Calculated properties

Crystal & Space group & Theory & Result & experiment \\
\hline
BiAuCs2 & Cmcm & r²SCAN & calculated band gap 1.16 eV & - \\
Al3Tl2Rb2F13 & P2/m & r2SCAN+rVV10 & cell volume per atom 15.7 A^3/atom & - \\
CoFeO3 & R3c & PBE & cell volume per atom 9.3 A^3/atom & - \\
Cr2Na2SiO6 & C2 & PBE & net magnetization 0.00 μB per atom & - \\
MnSr2TeO6 & Fm-3m & r²SCAN & heat of formation -2.31 eV/atom & - \\
beta-CdO2H2 & - & r2SCAN+rVV10 & cell volume per atom 9.7 A^3/atom & CdO2H2 (Cm): volume 9.85 Å³/atom (diffraction) \\
Fe3O4 & I4_1/amd & r2SCAN+U & energy above the convex hull of competing phases 15 meV/atom & - \\
SnTl3F5 & Cmcm & r²SCAN & heat of formation -2.07 eV/atom & - \\
Ag5Ba2LaS6 & C2/m & PBE & net magnetization 0.00 μB per atom & - \\
LaKCs2Cl6 & Fm-3m & r2SCAN0 & heat of formation -2.53 eV/atom & - \\
Sn2C8P2O7 & R-3 & r2SCAN+rVV10 & net magnetization 0.00 μB per atom & - \\
AlCu2BS4 & Pc & r²SCAN & heat of formation -0.70 eV/atom & - \\
SnTl2F6 & Fm-3m & r2SCAN+rVV10 & calculated band gap 4.82 eV & - \\
K2Ag4Se3 & C2/m & r²SCAN & ρ 5.49 g cm⁻³; energy above the convex hull of competing phases -12 meV/atom; energy of cohesion 2.94 eV/atom & - \\
CrFeLiF6 & P4_2nm & r2SCAN+U & cell volume per atom 11.1 A^3/atom & - \\
ZrCdF6 & R-3 & r2SCAN+U & cell volume per atom 17.4 A^3/atom & - \\
BaI2O6 & C2/c & r²SCAN & decomposition energy per O2 released 1.33 eV per molecule; first-step weight loss due to O2 release 11.8 % & - \\
V4Ba3O12 & Cmm2 & r2SCAN+U & cell volume per atom 13.3 A^3/atom & - \\
CaLaVTcO6 & Pc & r2SCAN+U & cell volume per atom 11.9 A^3/atom & - \\
V5Li2O12 & P1 & r2SCAN+U & heat of formation -2.39 eV/atom & - \\
LiH6AsO6 & P2_1 & r2SCAN+rVV10 & net magnetization 0.00 μB per atom & - \\
AgNaI2 & P4/nmm & r²SCAN & net magnetization 0.00 μB per atom & - \\
Cu2Mn8Se9 & Cm & r²SCAN & heat of formation -0.80 eV/atom & - \\
HgBaSe2 & Pnma & r2SCAN+rVV10 & calculated band gap 2.06 eV & HgBaSe2 (Pmc21): band gap 1.56 eV (optical diffuse reflectance spectroscopy) \\